{"compound": "boron monoselenide", "space_group": "R3m", "method": "HSE06", "calculated smallest direct gap [eV]": 3.96}
{"compound": "AlMoNbO6", "space_group": "Cmmm", "method": "HSE06", "calculated smallest direct gap [eV]": 1.45}
{"compound": "Ge16K10Na8O", "space_group": "P1", "method": "HSE06", "calculated smallest direct gap [eV]": 1.36, "density ρ [g/cc]": 2.71, "signed distance to the hull of all other phases (positive above) [meV/atom]": 31}
{"compound": "Cs7InAs8S16", "space_group": "P1", "method": "HSE06", "calculated smallest direct gap [eV]": 2.48}
{"compound": "O3PaRb", "space_group": "Pm-3m", "method": "HSE06", "calculated smallest direct gap [eV]": 5.23}
{"compound": "Ga2O7Y2Zn", "space_group": "Pnnm", "method": "r²SCAN", "calculated smallest direct gap [eV]": 3.20}
{"compound": "fergusonite gadolinium orthotantalate", "space_group": "C2/c", "method": "HSE06", "calculated smallest direct gap [eV]": 5.90, "calculated band gap including spin-orbit coupling [eV]": 5.72}
{"compound": "tetragonal sodium metatantalate", "measured": "NaTaO3 (perovskite, Pnma): band gap 4.0 eV (approximate), band gap 4.0 eV (powder, diffuse reflectance)", "method": "HSE06", "calculated smallest direct gap [eV]": 4.27, "calculated band gap including spin-orbit coupling [eV]": 3.67}